Calculated properties

formula  symmetry  case  experimental value  method  remark  result
rhombohedral Sb2STe2  #160  As substitutional on Te (AsTe) (3-fold site), 25% As-doped  -  PBE+D3(BJ)  -  a-axis lattice constant 4.056 Å; c-axis lattice parameter 28.23 Å; average distance from the dopant site to its 3 nearest neighbors 2.733 Å; lattice volume change on a per-atom basis -5.728 %
γ-InSe  R3m  Pb substituting for In (site 2 of 2), 1 in 14  -  PBE+D3(BJ)  -  a-axis lattice constant 4.062 Å; c-axis lattice parameter 24.94 Å; average distance from the dopant site to its 4 nearest neighbors 2.881 Å; lattice volume change on a per-atom basis 1.347 %
cobalt disilicide (CoSi2)  -  (110)-oriented slab, thickness of about 9 Å, with substitution of the outermost Si by Mo  -  r2SCAN  -  net spin moment 0.17 μB per atom
tetragonal hafnium oxide (HfO2)  #137  (101) surface, thickness t = 11.9 Å  bulk HfO2 (phase not stated): band gap = 6.07 eV  r2SCAN  -  calculated band gap E_g 4.79 eV
RbW2O6  Fm-3m  neutral W interstitial, 36-atom cell, from the pure elements  -  PET-MAD-S 1.6 (machine-learned potential)  -  formation enthalpy 7.13 eV
corundum-type Ti2O3  R-3c  -  -  r2SCAN+rVV10  doubtful  N(E) within ~0.4 eV of E_F 0.418 states/eV per atom
WCrO6  Amm2  -  -  WC  doubtful  mean atomic volume 13.4 Å³/atom
tetragonal Al3Sb2P  #119  (100) surface, thickness t = 4.2 Å  -  PBE  -  surface energy σ 0.49 J/m2
tetragonal Sn3ZnO4  #107  free-standing 2D crystal, 2-layer stack  -  LDA  doubtful  CBM depth below vacuum 3.71 eV
CdZnSn2O6  R3  neutral Zn vacancy, 40-atom cell  -  PBE+D3(BJ)  -  total spin moment m_s of the cell 2.001 μ_B; maximum atom-resolved spin moment 0.134 μ_B
ST12 germanium  -  (001) surface, d_slab = 3.6 Å, hydrogen termination  -  HSE06@PBE  -  calculated minimum direct energy gap 3.538 eV
rhombohedral magnesium hafnate (MgHfO3)  #161  -  -  HSE06@PBE  doubtful: the k-points may have missed a band edge, or a crossing of bands  calculated band gap E_g 7.07 eV
orthorhombic MgAg2  #63  neutral Ag-site vacancy (VAg), 36-site supercell  -  PBEsol  -  N(E) within ~0.4 eV of E_F 0.330 states/eV per atom
orthorhombic Si3Ge2C3  #42  -  -  PBEsol  -  theoretical density 4.189 g/cm³; mean nearest-neighbor separation 1.986 Å; a-axis lattice constant 6.664 Å; lattice parameter b 6.746 Å; c-axis lattice parameter 9.367 Å; mean nearest-neighbour (NN) distance of silicon for a coordination number of 4 2.095 Å
MgZnSi2O6  R3  -  -  PBE  -  theoretical density 4.366 g/cm³; mean nearest-neighbor separation 1.832 Å; a-axis lattice constant 4.792 Å; c-axis lattice parameter 13.88 Å; mean nearest-neighbour (NN) distance of silicon for a coordination number of 6 1.812 Å
hexagonal YSeH  #187  (11-20) surface, thickness t = 5.7 Å  -  PBEsol  -  CBM depth below vacuum 3.19 eV
hexagonal lanthanum oxide  #164  (0001) surface, thickness t = 12.1 Å  La2O3 (C-form, Ia-3): optical gap = 5.6 eV (film, onset of strong absorption, UV absorption edge)  r2SCAN+rVV10  -  calculated minimum direct energy gap 4.486 eV
monoclinic WMoS2Te2  #8  -  -  r2SCAN+D3(BJ)  -  orientationally averaged effective hole mass (harmonic average) 0.868 m_0
cubic BaSnO3  Pm-3m  -  volume = 13.87 Å³/atom (diffraction)  PBEsol  -  mean atomic volume 14.0 Å³/atom
cubic Sr2FeH6  #225  neutral interstitial Fe (Fe(i)), 36 atoms per supercell, pure elements as reference  -  r2SCAN  -  formation enthalpy 2.72 eV
monoclinic Pt3PdSi4  #6  neutral Pd-site vacancy (VPd), 32 atoms per supercell, pure elements as reference  -  r2SCAN  -  formation enthalpy 1.67 eV
monoclinic TiGeSi  #15  -  -  PBEsol  -  formation energy per atom -0.58 eV per atom
C1b MnPtSb  -  (110) surface, thickness t = 8.8 Å  -  r2SCAN  doubtful: it includes the strain energy of another functional's geometry  surface energy σ 1.12 J/m2
monoclinic Na2Be2O3  #14  -  -  r2SCAN  -  a-axis lattice constant 4.892 Å; lattice parameter b 5.213 Å; c-axis lattice parameter 5.320 Å; theoretical density 2.982 g/cm³; mean nearest-neighbor separation 1.796 Å; lattice parameter β (conventional cell) 113.1 °